First-principles data

L12 Co$_3$V by SOGGA => density of states within about 0.2 eV of the Fermi level 0.861 states/eV per atom, mean Fermi velocity 2.779 10⁵ m/s
Fe$_2$Ta$_3$Zr$_2$ (C2/m, no. 12), (001) in-plane biaxial strain of +2.4%, no out-of-plane cell relaxation by DFT (r2SCAN) => density of states within about 0.2 eV of the Fermi level 0.924 states/eV per atom, energy relative to the unstrained cell 20.82 meV/atom, mean in-plane stress, positive in tension 7.330 GPa
Al$_3$Mo$_2$ (I4/mmm, no. 139), under biaxial strain of -2.4% in the (001) plane by DFT (PBEsol) => density of states within about 0.2 eV of the Fermi level 0.615 states/eV per atom, mean in-plane stress, positive in tension -4.878 GPa
MoSi$_4$Ta$_2$Ti (Pmm2, no. 25), ε_[010] = -1%, uniaxial by hybrid DFT (HSE06) => density of states within about 0.2 eV of the Fermi level 0.328 states/eV per atom, energy relative to the unstrained cell 1.297 meV/atom, uniaxial stress, positive in tension -2.252 GPa
RuScZn$_5$ (P4/mmm, no. 123), under biaxial strain of +2.4% in the (001) plane by MN12-SX => density of states within about 0.2 eV of the Fermi level 0.433 states/eV per atom
Mn2Co2Pd2GaAl (P-4m2) by DFT (r2SCAN) => density of states within about 0.2 eV of the Fermi level 0.251 states/eV per atom, spin polarisation near the Fermi level 43.24 %, largest spin moment on one atom 3.757 μB
SrVF6 (Fm-3m) by LAK => density of states within about 0.2 eV of the Fermi level 0.994 states/eV per atom, spin polarisation near the Fermi level 100 %, largest spin moment on one atom 0.998 μB
bcc iron (Im$\bar{3}$m, no. 229), ε_[111] = -0.8%, uniaxial by DFT (PBEsol) => density of states within about 0.2 eV of the Fermi level 0.951 states/eV per atom, mean Fermi velocity 4.184 10⁵ m/s, spin polarisation near the Fermi level 43.51 %, largest spin moment on one atom 2.066 μB, magnetocrystalline anisotropy (positive for an easy axis) -0.003 meV/atom, magnetocrystalline anisotropy per volume (positive for an easy axis) -0.047 MJ/m³; vs experiment: unstrained Fe (Im-3m): ordered moment = 2.2 μB (for Fe, by neutron scattering); unstrained Fe (bcc, Im-3m): magnetic anisotropy constant = 0.048 MJ/m³ (300 K)
HfPo (F-43m) by PBEsol+SOC => density of states within about 0.2 eV of the Fermi level 1.631 states/eV per atom, energy relative to the NiAs type structure 908.5 meV/atom
Si$_4$TiWZr$_2$ (Pm, no. 6), (001) in-plane biaxial strain of +2.25%, no out-of-plane cell relaxation by rev-vdW-DF2 => density of states within about 0.2 eV of the Fermi level 0.590 states/eV per atom
MnFePtNi (P4mm) by WC (remark: not the ground state) => density of states within about 0.2 eV of the Fermi level 1.256 states/eV per atom, mean Fermi velocity 2.230 10⁵ m/s, spin polarisation near the Fermi level -67.88 %, largest spin moment on one atom 3.315 μB
Mn$_2$PtSc$_3$ (P4/mmm, no. 123) by DFT (PBEsol) => density of states within about 0.2 eV of the Fermi level 0.961 states/eV per atom, spin polarisation near the Fermi level -54.09 %, largest spin moment on one atom 1.972 μB
WGe2 (I4/mmm), +1.2% biaxial strain in the (001) plane by hybrid DFT (HSE06) => density of states within about 0.2 eV of the Fermi level 0.094 states/eV per atom, energy relative to the unstrained cell 5.946 meV/atom, mean in-plane stress, positive in tension 5.184 GPa
Mg2RhAl3 (R-3m) by DFT (PBEsol) => density of states within about 0.2 eV of the Fermi level 0.331 states/eV per atom, shear modulus (Hill average) 61.44 GPa, Young's modulus (Hill average) 152.3 GPa, elastic constant C11 163.9 GPa, elastic constant C12 54.97 GPa, elastic constant C13 55.70 GPa
RuAlO3 (R-3) by v2-sregTM => density of states within about 0.2 eV of the Fermi level 0.316 states/eV per atom, spin polarisation near the Fermi level -99.29 %, largest spin moment on one atom 0.865 μB
FeNb$_6$Ru (Pm$\bar{3}$, no. 200) by DFT (PBEsol) => density of states within about 0.2 eV of the Fermi level 0.769 states/eV per atom, shear modulus (Hill average) 77.23 GPa, Young's modulus (Hill average) 207.2 GPa, elastic constant C11 388.1 GPa, elastic constant C12 133.4 GPa, elastic constant C44 54.59 GPa